Computed values

* magnesium metavanadate (space group C2/m, no. 12), +0.8% isotropic strain within the (001) plane: PET-MAD-S 1.6+D3(BJ) (machine-learned potential) volume 12.7 Å³ per atom [experimental value: unstrained MgV2O6 (C2/m): volume = 11.28 Å³/atom (diffraction)]
* TiHfTaSe6 (space group P3m1): rVV10 lowest q = 0 optical phonon frequency ν_opt (minus sign if imaginary) 19.46 cm⁻¹
* barium germanate (space group R3̄, no. 148): DFT (PBEsol) volume 14.0 Å³ per atom
* YScAl₂N₄ (space group C2/m, no. 12): r2SCAN meta-GGA volume 10.7 Å³ per atom
* ZrWSn₂Se₈ (space group C2/m, no. 12): r2SCAN meta-GGA formation enthalpy -0.63 eV atom⁻¹
* NaAuS2 (space group C2/m): HSE06 hybrid DFT (remark: doubtful: it includes the strain energy of another functional's geometry) formation enthalpy -0.51 eV atom⁻¹
* TiVAs (space group P4/nmm, no. 129): DFT (PBEsol) intrinsic resistivity at 300 K 43.4 μΩ-cm
* scheelite-type yttrium orthovanadate: SevenNet-0 (machine-learned potential) volume 12.2 Å³ per atom [experimental value: YVO4 (I41/amd): volume = 13.28 Å³/atom (diffraction)]
* Ba₂SrH₃O₃Br₃ (space group R3, no. 146), uniaxially strained by +2% along [112̄0]: BEEF-vdW strain-induced change in total energy 0.831 meV atom⁻¹, σ (uniaxial, tension positive) 0.641 GPa
* Ga₅AlP₃Sb₃ (space group P3m1, no. 156): r2SCAN meta-GGA density ρ 4.723 g/cm³, average nearest-neighbor distance ⟨d_NN⟩ 2.461 Å, a-axis length 4.101 Å, lattice parameter c 20.13 Å, average of the 4 shortest interatomic distances from the Sb site 2.587 Å
* Bi₃SbIn₄O₁₂ (space group Pm, no. 6): r2SCAN meta-GGA volume 13.7 Å³ per atom
* Sr₄SbBiO (space group I4mm, no. 107): PBEsol+D3 calculated band-gap energy 0.95 eV